## MgMoO4 in P21/c
DFT (LDA) results
theoretical band gap Eg: 4.3 eV
expt.: MgMoO4 (C2/m): optical gap 4.97 eV (the energy at which the edge's Urbach tails converge, from 100 to 500 K, by optical absorption, on a single crystal)

## tetragonal GeO8SiTi2 in I-4m2, #119
DFT-r2SCAN results
lowest optical phonon frequency at Γ (imaginary shown as negative): 134.3 cm-1

## LaRh2Pt3 in Cmmm
r²SCAN-L results
near-Fermi-level density of states (DOS, window half-width ≈ 0.4 eV): 0.760 states/eV per atom

## monoclinic CdHg2MgS4 in Pm, #6
DFT-r2SCAN results
remark: without LO-TO splitting
maximum zone-center phonon frequency (no LO-TO splitting): 336 cm-1

## orthorhombic tungsten monoboride, uniaxial strain ∥ [010]: +2.4%
HISS results
remark: without LO-TO splitting
maximum zone-center phonon frequency (no LO-TO splitting): 709 cm-1

## cubic Cu4InMn in F-43m, #216, uniaxial strain ∥ [110]: +1%
PET-OMat-S (machine-learned potential) results
remark: without LO-TO splitting
maximum zone-center phonon frequency (no LO-TO splitting): 317 cm-1

## rhombohedral Ag2AlSr in R3m, #160
DFT-PBEsol results
lowest optical phonon frequency at Γ (imaginary shown as negative): 64.74 cm-1
ab-plane electron-phonon resistivity at 300 K: 12.22 μΩ·cm
c-axis electron-phonon resistivity at 300 K: 90.55 μΩ·cm
electron-phonon mass enhancement parameter λ: 0.522
average distance an electron travels between collisions at 300 K: 7.291 nm

## orthorhombic Ta5W in Cmmm, #65
WC results
near-Fermi-level density of states (DOS, window half-width ≈ 0.4 eV): 1.112 states/eV per atom

## YScF6 in Fm-3m, on the lattice of YGaF6
DFT-r2SCAN results
theoretical Eg (direct): 8.141 eV

## cubic CdIn4O8Zn in F-43m, #216
CAM-B3LYP results
theoretical Eg (direct): 5.758 eV

## cubic AlPtW6 in Pm-3, #200, keeping the Nb6PtAl lattice
DFT-PBEsol results
near-Fermi-level density of states (DOS, window half-width ≈ 0.2 eV): 0.484 states/eV per atom

## AuCu3Zn4 in P4/mmm, +4.5% shear strain between [100] and [001]
DFT-PBEsol results
lowest optical phonon frequency at Γ (imaginary shown as negative): 79.41 cm-1